Computed values

PET-OMat-S (machine-learned potential) run on Co5Se8 in I-4m2, neutral H interstitial, 26-atom cell, Se-rich finished: formation enthalpy = 0.21 eV
HSE06 run on CaTaNO2 in I4/mcm finished: computed largest gap near E_F = 2.342 eV, computed E_LUMO − E_HOMO = 2.342 eV; vs observed: CaTaNO2 (alloy, Pnma): band gap = 2.48 eV (diffuse reflectance)